First-principles data

Al$_2$As$_3$Ga (I-4m2) by PBEsol+D3 => lowest zone-center optical phonon frequency (negative if imaginary) 76.89 cm^-1
AlBGaSb$_3$ (C222$_1$) by WC => theoretical bandgap 0.5 eV
AgAsMn (P4/nmm) by GGA-PBE => theoretical density 7.568 g cm⁻³, mean nearest-neighbour distance 2.547 Å, unit-cell edge length a 3.848 Å, cell parameter along the c axis 7.044 Å, mean distance between the silver site and the 12 closest atoms 2.904 Å
In$_2$LiPd (Fm-3m) by GGA-PBEsol => average volume per atom 17 Å³ per atom
CuAu-ordered AlGaN$_2$ (P-4m2), -1.5% biaxial strain parallel to (110) by GGA-PBE => low-frequency dielectric constant 9
Co$_3$Pd (Imm2), -2.4% biaxial strain parallel to (010) by GGA-PBEsol => unit-cell edge length a 2.503 Å, lattice constant b 8.320 Å, cell parameter along the c axis 4.294 Å, theoretical density 10.52 g cm⁻³, mean nearest-neighbour distance 2.469 Å, shortest Pd–neighbor distance in the first coordination shell 2.467 Å
antifluorite Li$_2$Te by GGA-PBE => unit-cell edge length a 6.515 Å, theoretical density 3.398 g cm⁻³, mean nearest-neighbour distance 2.821 Å; vs experiment: a = 6.5 Å (fluorite, X-ray diffraction), density = 3.39 g/cm³ (fluorite, X-ray)
1T-PdTe$_2$, +2% (0001) biaxial strain, out-of-plane dimension fixed by GGA-PBE => lowest zone-center optical phonon frequency (negative if imaginary) 71.10 cm^-1
CrFeGeSi (P2$_1$), +1% biaxial strain parallel to (100) by GGA-PBEsol => electronic density of states near the Fermi level (within about 0.2 eV) 0.861 states/eV per atom, near-E$_F$ spin polarization -15.94 %, highest spin moment of any atom 0.785 Bohr magnetons, ΔE vs. the undeformed cell 2.653 meV atom⁻¹, average in-plane stress (σ$_{xx}$ + σ$_{yy}$)/2 (tensile > 0) 3.731 GPa
Laves phase Bi$_2$Cs, cell parameters taken from RbBi$_2$ by PET-OMat-S (machine-learned potential) => v$_L$ (polycrystal) 2.647 km/s, isotropic aggregate V$_S$ 1.430 km/s, Debye characteristic temperature from elastic data 141.3 K; vs experiment: unstrained Bi2Cs (Fd-3m): Debye temperature = 123 K (single crystal, calorimetric, low-temperature specific heat)
InGa2BN4 (Cm), at 10 GPa by MACE-MPA-0 (machine-learned potential) => average volume per atom 10 Å³ per atom
La$_2$O$_7$Ti$_2$ pyrochlore, uniaxial strain ε = +1.5% along [110] by r²SCAN => theoretical density 5.648 g cm⁻³, mean nearest-neighbour distance 2.065 Å, shortest Ti–neighbor distance in the first coordination shell 1.985 Å, d$_{max}$ from Ti to its first coordination shell 2.019 Å, average Poisson strain -0.415 %; vs experiment: unstrained La2O7Ti2 (P21): density = 5.6 g/cm³
TaTi$_2$ (P3m1) by PET-MAD-S 1.6 (machine-learned potential) (remark: without LO-TO splitting) => maximum zone-center phonon frequency (no LO-TO splitting) 267 cm^-1
TiV3Co4Si4 (Pm), +1.6% uniaxial strain along [100] by GGA-PBEsol => d$_{max}$ from Si to its first coordination shell 2.582 Å, average Poisson strain -0.453 %
CrTiNbN3 (P3m1) by PET-OMat-S (machine-learned potential) => C44 150.6 GPa, ν (Hill average) 0.286, v$_L$ (polycrystal) 7.844 km/s, isotropic aggregate V$_S$ 4.296 km/s, Debye characteristic temperature from elastic data 666.7 K
Sc4InN5 (Immm), -1.6% biaxial strain in the (010) plane by GGA-PBEsol => theoretical lowest direct band-gap energy E$_{dir}$ 0.835 eV
HNaO$_4$Se (P2$_1$/c), uniaxial strain ε = +1.2% along [001] by r²SCAN => unit-cell edge length a 5.253 Å, lattice constant b 7.863 Å, cell parameter along the c axis 9.393 Å, theoretical density 3.078 g cm⁻³, mean nearest-neighbour distance 1.556 Å, shortest O–neighbor distance in the first coordination shell 1.008 Å; vs experiment: HNaO4Se (P21/c): a = 5.295, b = 7.873 Å (diffraction structure determination, on the paper's own axes)
In2GaAlO6 (R3) by GGA-PBEsol => Hill-averaged shear modulus G$_H$ 82.33 GPa, E$_{VRH}$ 216.5 GPa, C11 339.5 GPa, C12 167.7 GPa, C13 120.8 GPa
NiO$_9$P$_3$Rb (R3) by GGA-PBE => theoretical density 2.858 g cm⁻³, mean nearest-neighbour distance 1.669 Å, unit-cell edge length a 10.28 Å, cell parameter along the c axis 7.258 Å, mean distance between the rubidium site and the 9 closest atoms 3.027 Å; vs experiment: a = 10.161, c = 7.138 Å (rhombohedral)
EuGe$_2$Ru (Pnma) by PBE+U => ΔE$_f$ -0.4 eV atom⁻¹
4H-SZn by GGA-PBEsol => theoretical lowest direct band-gap energy E$_{dir}$ 2.121 eV; vs experiment: band gap = 3.85 eV (4H)
AsO$_6$Pb$_2$V (Pmm2) by LAK => magnetic moment 0.1 μB per atom
MoO$_6$W (Pmma) by GGA-PBE (remark: doubtful: the gap is so narrow that the bands may be inverted) => hole conductivity effective mass (directional harmonic mean) 1.679 m₀
Al$_3$AsP$_2$ (P-3m1) by r²SCAN => unit-cell edge length a 3.598 Å, cell parameter along the c axis 8.960 Å, theoretical density 3.601 g cm⁻³, mean nearest-neighbour distance 2.532 Å, shortest Al–neighbor distance in the first coordination shell 2.505 Å, d$_{max}$ from Al to its first coordination shell 2.633 Å
ScZrVMn (Pmmm), +2.25% shear strain between [100] and [010] by PW91 (remark: not the ground state) => theoretical bandgap 0.0 eV
ScAl3O6 (Cm) by GGA-PBEsol => mean distance between the scandium site and the 5 closest atoms 1.977 Å
wurtzite BiIn by GGA-PBE => average volume per atom 40 Å³ per atom; vs experiment: BiIn (P4/nmm): volume = 29.88 Å³/atom (diffraction)
Se$_3$Te (P4/mmm), uniaxial strain ε = +0.8% along [001] by LDA => average volume per atom 24 Å³ per atom
KAg7Mn2O6 (C2/m) by PBE+U => magnetic moment 0.5 μB per atom
LiSbTe$_2$ (P-3m1), -3% [0001] uniaxial strain, lateral dimensions fixed by GGA-PBEsol => ΔE vs. the undeformed cell 4.265 meV atom⁻¹, tension-positive uniaxial stress -1.668 GPa
GeSi$_3$ (P-4m2) by GW (G0W0 from PBE) => theoretical bandgap 0.9 eV
SrBiFeMnO6 (R3), -1.5% uniaxial strain along [0001] by GGA-PBE => average Poisson strain 0.337 %